Measurements on CoSe2 (Pa-3) find a volume of 16.76 Å³/atom (diffraction). PET-OMat-S (machine-learned potential) gives orthorhombic cobalt diselenide a volume of 17.3 Å³ per atom. LDA predicts that rhombohedral PbCdSe₂ [R3̄m] has a volume of 24.8 Å³ per atom. LDA predicts that orthorhombic ordered Zn₀.₈Hg₀.₂Te [Imm2] has a volume of 28.5 Å³ per atom. Measurements on C (Fd-3m) find a volume of 5.67 Å³/atom (303 K, diffraction). PBE predicts that cubic carbon [Fd3̄m] has a volume of 5.7 Å³ per atom.